Benchmark for cubic SrVO3

Volume
- calculated, HSE06: 11.19 Å³/atom
- calculated, GGA-PBEsol: 11.11 Å³/atom
- calculated, PET-OMat-S (machine-learned potential): 11.95 Å³/atom
- calculated, BLYP: 11.89 Å³/atom
- calculated, AM05+U: 11.53 Å³/atom
- calculated, SevenNet-l3i5 (machine-learned potential): 11.92 Å³/atom
- calculated, MACE-MPA-0 (machine-learned potential): 12.07 Å³/atom
- calculated, r2SCAN+rVV10: 11.24 Å³/atom
- calculated, rMS-RPBEl: 11.61 Å³/atom
- calculated, r2SCAN+U: 11.36 Å³/atom
- calculated, GGA-PBE: 11.5 Å³/atom
- calculated, vdW-DF2: 12.24 Å³/atom
- calculated, r²SCAN: 11.33 Å³/atom
- calculated, CHGNet 0.3.0 (machine-learned potential): 11.92 Å³/atom
- lab: 11.32 Å³/atom (diffraction)

Shear modulus
- calculated, r2SCAN+rVV10: 118 GPa
- calculated, r²SCAN: 114 GPa
- calculated, GGA-PBEsol: 120 GPa
- calculated, PET-OMat-S (machine-learned potential): 74.6 GPa
- calculated, r2SCAN+U: 103 GPa
- lab: 90 GPa

Lattice constant a
- calculated, r²SCAN: 3.841 Å
- calculated, GGA-PBEsol: 3.815 Å
- calculated, GGA-PBE: 3.86 Å
- lab: 3.842 Å (cubic perovskite, powder X-ray diffraction)
- lab: 3.841 Å (perovskite, powder diffraction)

Young's modulus
- calculated, r²SCAN: 288 GPa
- calculated, PET-OMat-S (machine-learned potential): 194.1 GPa
- calculated, GGA-PBEsol: 300 GPa
- calculated, r2SCAN+rVV10: 296 GPa
- calculated, r2SCAN+U: 263 GPa
- lab: 224 GPa